When bulk GeO2 (rutile, P42/mnm) is measured, the band gap is 4.68 eV (10 K, optical absorption). With EV93, we obtain for a (100)-oriented surface of germanium(IV) oxide (GeO2) (Pnma) (film thickness 9.7 Å) a calculated min. direct gap of 3.066 eV. As measured, Fe3Ga (Fm-3m) has an ordered moment of 1.5 μB (for Fe, 298 K, site A). With HSE03, we obtain for L12 Fe3Ga a N(E) within ~0.4 eV of EF of 0.485 states/eV per atom, a spin polarisation in the vicinity of the Fermi level of -48.33 % and a largest atomic spin magnetic moment of 2.863 μB.